C12H10Br4Hg2N4 (P-1): calculated and measured properties

Volume: lab: 13.71 Å³/atom (100 K, diffraction) | calculated: r2SCAN+rVV10 13.57 Å³/atom